First-principles data

Within r²SCAN, Ga2AlPAs2 [I-4m2, no. 119] (at a pressure of 2 GPa) is found to have a cell parameter a of 3.928 Å, a unit-cell edge length c of 16.65 Å, a crystal density of 4.490 g/cm^3, a ⟨dNN⟩ of 2.394 Å, a min. Al–1NN distance of 2.422 Å and a maximum distance from Al to its first-shell neighbors of 2.422 Å.

Ni7Au [Fm-3m, no. 225] was studied in EAM (force field), where its Hill shear modulus equals 69.46 GPa, its polycrystalline Young's modulus (Hill) equals 183.2 GPa, its C11 equals 221.7 GPa, its C12 equals 141.9 GPa, its C44 equals 100.6 GPa and its Poisson's ratio νH in the Hill approximation equals 0.319.

NbPd2Al [P4/mmm, no. 123] was studied in r²SCAN, where its N(E) within ~0.4 eV of EF equals 0.574 states/eV per atom.

Within GGA-PBEsol, Lu2TiNbGe2 [P-4m2, no. 115] is found to have an enthalpy of formation of -0.7 eV atom⁻¹.

NaSnP [P63mc, no. 186] was studied in r2SCAN+D3(BJ), where its mean atomic volume equals 25 Å³/atom.

Within PET-MAD-S 1.6 (machine-learned potential), Au2Zn3 [R-3m] is found to have an enthalpy of formation of -0.2 eV atom⁻¹.

Within AM05, Zr6Ni2ON [C2/m, no. 12] (remark: doubtful: it includes the strain energy of another functional's geometry) is found to have an excess enthalpy over a mechanical mixture of Cmcm Zr3NiO and Cmcm Zr3NiN of -5.391 meV/atom.

TaMoCSe2 [P3m1, no. 156] was studied in PBEsol+DMFT, where its largest long-lived d-shell local moment in the paramagnetic state equals 0.101 μ_B, its maximum equal-time d-shell moment equals 1.754 μ_B and its quasiparticle mass enhancement factor m*/mb equals 1.073.

ScIr2Al3 [P6/mmm] (on the lattice of YIr2Al3) was studied in BLYP, where its calculated Eg equals 0.0 eV.

ordered Ga2S2Te0.5Se0.5 [Imm2, no. 44] was studied in LAK, where its hole effective mass (harmonic mean over directions) equals 2.246 m₀.

Ta7In [Fm-3m, no. 225] (at the lattice parameters of Zr7In) was studied in HSE, where its calculated Eg equals 0.0 eV.

Within r²SCAN, SrCaPb2O6 [Pmc21] (on the lattice of SrCaTi2O6) is found to have a ⟨dNN⟩ of 2.083 Å and a mean bond length between the Pb site and its 6 nearest neighbours of 2.057 Å.

As measured, unstrained SrPt5 (P6/mmm) has a volume of 18.35 Å³/atom (diffraction). Within CHGNet 0.3.0 (machine-learned potential), CaCu5-type SrPt5 (biaxial ε∥ = +1.2%, (10-10) plane) is found to have a mean atomic volume of 20 Å³/atom.

LiSrCuCl5F [P1, no. 1] was studied in SevenNet-0 (machine-learned potential), where its mean atomic volume equals 22 Å³/atom.

NaAgSe [Cmme] was studied in GGA-PBEsol, where its B0 equals 25 GPa.

Hg4PbSe4Te [Imm2, no. 44] was studied in GGA-PBEsol, where its mean atomic volume equals 32 Å³/atom.

Within r²SCAN, AgNb3O8 [C2/c] is found to have a CBM effective mass of 1.63 m₀.

Within r²SCAN, MgTlO6I [P312, no. 149] (at a pressure of 16 GPa) is found to have a lowest Γ-point phonon frequency excluding acoustic modes (imaginary reported as negative) of 71.21 cm⁻¹.

Within TASK, scheelite-type strontium molybdate(VI) [I41/a, no. 88] (biaxial ε∥ = +1.5%, (001) plane) is found to have a calculated Eg of 4.6 eV.

Within GGA-PBEsol, Zr2PtSi2 [Immm] is found to have a mean atomic volume of 17 Å³/atom.

Within MACE-MPA-0 (machine-learned potential), Ba2AuO2Cl [R-3m, no. 166] (biaxial ε∥ = -1%, (11-20) plane) is found to have a mean atomic volume of 27 Å³/atom.

Cd5S4Se [R3m] was studied in r²SCAN, where its calculated Eg equals 1.2 eV.

Within GGA-PBEsol, La2Rh2Ag [P2/m, no. 10] (biaxial ε∥ = -1.2%, (001) plane) (remark: doubtful: it relaxed to a cell whose proportions differ from the given one's by over 8%; without LO-TO splitting) is found to have a highest phonon wavenumber at q = 0 (without LO–TO splitting) of 167 cm⁻¹.

ordered Sn0.5Si0.5O2 [Cmmm, no. 65] (biaxial ε∥ = -1.5%, (001) plane) was studied in G0W0+BSE, where its BSE refractive index at 589 nm equals 1.879.

Within r²SCAN, PtO2F [C2221] (remark: doubtful: two programs disagree under PBEsol) is found to have a N(E) within ~0.2 eV of EF of 0.720 states/eV per atom.

Be2Zn3Se4Te [R3m, no. 160] (-3% (11-20) biaxial strain, out-of-plane dimension fixed) was studied in GGA-PBEsol, where its lowest Γ-point phonon frequency excluding acoustic modes (imaginary reported as negative) equals 36.84 cm⁻¹.

Within GGA-PBEsol, BaMg2Au2 [I4/mmm, no. 139] is found to have a N(E) within ~0.2 eV of EF of 0.484 states/eV per atom, a Hill shear modulus of 18.66 GPa, a polycrystalline Young's modulus (Hill) of 50.02 GPa, a C11 of 70.10 GPa, a C12 of 39.91 GPa and a C13 of 43.72 GPa.

SrPd4Ag [F-43m, no. 216] was studied in r2SCAN+SOC, where its mean atomic volume equals 18 Å³/atom.

CoAg7 [Fmmm, no. 69] was studied in MACE-MPA-0 (machine-learned potential), where its enthalpy of formation equals 0.2 eV atom⁻¹.

Within r2SCAN+rVV10, ZrHf2SSe5 [P3m1] (-1.5% uniaxial strain along [11-20], other dimensions held) is found to have an E(ε) − E(0) of 2.309 meV/atom and a uniaxial stress σ (positive in tension) of -2.012 GPa.

As measured, ScN (Fm-3m) has an electronic permittivity of 8.3 (film, spectroscopic ellipsometry) and a refractive index of 2.46. zinc-blende scandium(III) nitride was studied in r2SCAN+D3(BJ)-ATM, where its average high-frequency dielectric constant equals 6.062, its n∞ (orientational average) equals 2.462 and its optical birefringence (extraordinary minus ordinary) equals 0.000.

Within r²SCAN, GaAlS3 [R3c, no. 161] is found to have a C13 of 56.18 GPa, a C33 of 182.4 GPa, a C44 of 36.11 GPa, a Poisson's ratio νH in the Hill approximation of 0.303, an aggregate compressional wave velocity VP of 6.743 km/s and a speed of sound (shear waves, polycrystal) of 3.583 km/s.